{"formula": "double perovskite barium yttrium niobate (110)", "case": "film thickness 8.9 Å", "xc": "HSE06@PBE", "calculated minimum vertical band gap [eV]": 3.786, "lab value": "bulk Ba2YNbO6 (Fm-3m): band gap = 3.8 eV (powder, diffuse reflectance)"}
{"formula": "scandium hafnium nitride ScHfN2", "sg": "R-3m", "case": "neutral Hf-on-Sc antisite (Hf(Sc)), 28-atom simulation cell, with respect to the elemental phases", "xc": "HSE06", "remark": "doubtful: it includes the strain energy of another functional's geometry", "formation enthalpy [eV]": 0.77}
{"formula": "ZrSnSiGeO8", "sg": "I-4m2", "xc": "r²SCAN", "shear modulus (VRH average) [GPa]": 93.52, "polycrystalline Young's modulus (Hill) [GPa]": 244.1, "single-crystal elastic constant C11 [GPa]": 367.4, "single-crystal elastic constant C12 [GPa]": 66.24, "single-crystal elastic constant C13 [GPa]": 147.0, "single-crystal elastic constant C33 [GPa]": 462.1}
{"formula": "intermetallic CaBi", "sg": "P4/mmm", "xc": "r²SCAN", "formation energy [eV/atom]": -0.84}
{"formula": "Co3Ga4", "sg": "R-3m", "case": "(0001) surface, 12.8 Å film", "xc": "LDA", "WF [eV]": 4.92}
{"formula": "lead zirconium titanium oxide Pb3ZrTi2O9", "sg": "Pm", "xc": "SevenNet-l3i5+D3(BJ) (machine-learned potential)", "formation energy [eV/atom]": -2.40}
{"formula": "intermetallic Sc2Pt5Zn", "case": "thin film exposing the (100) face, thickness t ≈ 8 Å (ordered-cell indices), Rh substitution at the outermost Pt sites", "xc": "HSE06", "DOS within ~0.2 eV of EF [states/eV per atom]": 0.288}
{"formula": "Sr2CN2F2 (10-11)", "sg": "P-3m1", "case": "film thickness 9.6 Å", "xc": "SCAN+rVV10", "ionization energy [eV]": 4.84}
{"formula": "BiSb5Te9", "sg": "P3m1", "case": "neutral Bi-on-Sb antisite (Bi(Sb)) (site 1 of 5), 45-atom simulation cell, with respect to the elemental phases", "xc": "rVV10", "formation enthalpy [eV]": -0.25}
{"formula": "Ta7NbAu4", "sg": "I4mm", "xc": "PBEsol", "formation energy [eV/atom]": -0.14}
{"formula": "intermetallic AgZnGa", "sg": "P3m1", "xc": "PBEsol", "unit-cell parameter a [Å]": 2.904, "c [Å]": 6.537, "D_calc [g cm⁻³]": 8.454, "average nearest-neighbour interatomic distance [Å]": 2.725, "average nearest-neighbor distance around Ga (CN = 12) [Å]": 2.834}
{"formula": "intermetallic Zr2Pd9Ga", "sg": "P4/mmm", "xc": "optB88-vdW", "DOS within ~0.4 eV of EF [states/eV per atom]": 0.334}
{"formula": "intermetallic La2PtAl", "sg": "R3m", "xc": "PBEsol", "mean atomic volume [Å^3/atom]": 23.8}
{"formula": "Zr2Rh3Si", "sg": "R-3m", "case": "Sn substituting for Si, 1 in 4", "xc": "HSE06", "DOS within ~0.4 eV of EF [states/eV per atom]": 0.423}
{"formula": "Ag2HgGeSSe3 (010)", "sg": "Cm", "case": "film thickness 4.1 Å", "xc": "HSE06", "ionization energy [eV]": 6.41}
{"formula": "intermetallic BaCa2Mg (110)", "sg": "P4mm", "case": "film thickness 8.7 Å", "xc": "r²SCAN", "E_surf [J m-2]": 0.46}